Simulation summary

formula & space group & case & method & remark & result & measured \\
\hline
Al$_{6}$GaP$_{4}$As$_{3}$ & R3m & -1% biaxial strain in the (11-20) plane & hybrid DFT (HSE06) & - & calculated smallest direct gap 2.439 eV & - \\
ordered Zr$_{3}$Ga$_{0.5}$Al$_{0.5}$ & P-6m2 & - & vdW-DF-cx & - & density of states within about 0.2 eV of the Fermi level 0.847 states/eV per atom & - \\
MgCa$_{4}$Te$_{5}$ & Immm & +1% biaxial strain in the (001) plane & PET-OMat-S (machine-learned potential) & - & volume 32.0 Å³/atom & - \\
ZrPtPd2 & P4/mmm & - & PET-OMAD-S (machine-learned potential) & - & formation energy -0.93 eV/atom & - \\
AsPO4 & Cmcm & - & r2SCAN+D3(BJ) & - & electron effective mass 1.27 m_e & - \\
Na3LiCl4 & Imm2 & - & DFT (r2SCAN) & - & calculated band gap 5.56 eV & - \\
dhcp palladium & P6$_{3}$/mmc & - & DFT (PBEsol) & - & volume 14.6 Å³/atom & Pd (Fm-3m): volume = 14.71 Å³/atom (diffraction) \\
Al$_{4}$TaTi$_{3}$ & C2 & - & hybrid DFT (HSE06) & doubtful: it includes the strain energy of another functional's geometry & formation energy -0.34 eV/atom & - \\
Mn$_{2}$Sc$_{3}$Mg & P4/mmm & on the lattice of MgSc3Ru2 & hybrid DFT (HSE06) & - & density of states within about 0.2 eV of the Fermi level 0.640 states/eV per atom; spin polarisation near the Fermi level -18.46 %; largest spin moment on one atom 4.154 μB & - \\
Zn2SSe & P3m1 & +1.5% uniaxial strain along [0001] & DFT (LDA) & - & energy relative to the unstrained cell 1.609 meV/atom; uniaxial stress, positive in tension 1.938 GPa & - \\
PtIr$_{2}$Zr & P4/mmm & - & hybrid DFT (HSE06) & - & formation energy -1.00 eV/atom & - \\
Al$_{3}$Sc$_{4}$N$_{7}$ & R3m & - & r2SCAN+SOC & - & calculated smallest direct gap 1.794 eV & - \\
Mg$_{4}$Cd$_{2}$SOTe$_{4}$ & C2 & - & DFT (PBEsol) & - & hole mass (harmonic mean over directions) 0.340 m_e; shear modulus (Hill average) 12.33 GPa; Young's modulus (Hill average) 33.83 GPa; Poisson's ratio (Hill average) 0.372; longitudinal speed of sound in a polycrystal 3.682 km/s & - \\
LaRa$_{2}$AsO$_{6}$ & Fm-3m & - & SOGGA & - & calculated band gap 3.65 eV & - \\
AlPtSc & P-62m & - & BEEF-vdW & - & density of states within about 0.2 eV of the Fermi level 0.719 states/eV per atom & - \\
Zr3Te & Pm-3m & - & DFT (LDA) & - & formation energy -0.43 eV/atom & - \\
Al$_{3}$Cu$_{2}$Y & P6/mmm & +3% shear strain between [0001] and [11-20] & r2SCAN-L & - & calculated band gap 0.00 eV & - \\
2H-silver & - & +1% biaxial strain in the (11-20) plane & DFT (r2SCAN) & doubtful: the k-mesh, or the interpolation on it, may be too coarse & lattice constant a 2.901 Å; lattice constant c 4.844 Å & unstrained Ag (P63/mmc): a = 2.93, c = 4.79 Å (diffraction) \\
TaLi$_{7}$O$_{6}$ & R3 & +2.4% uniaxial strain along [0001] & DFT (r2SCAN) & without LO-TO splitting & highest zone-center phonon 750 cm-1 & - \\
MoTiN & P4/nmm & - & hybrid DFT (HSE06) & - & formation energy -1.12 eV/atom & - \\
InV$_{3}$ & Pm-3n & - & hybrid DFT (HSE06) & without LO-TO splitting & highest zone-center phonon 251 cm-1 & - \\
GaAg$_{2}$EuGe & I4mm & - & DFT (r2SCAN) & - & calculated band gap 0.00 eV & - \\
AgLa$_{3}$ & P4/mmm & - & DFT (PBEsol) & - & formation energy -0.12 eV/atom & - \\
InSnRbBr$_{2}$Cl$_{4}$ & C2 & - & DFT (PBEsol) & - & volume 34.6 Å³/atom & - \\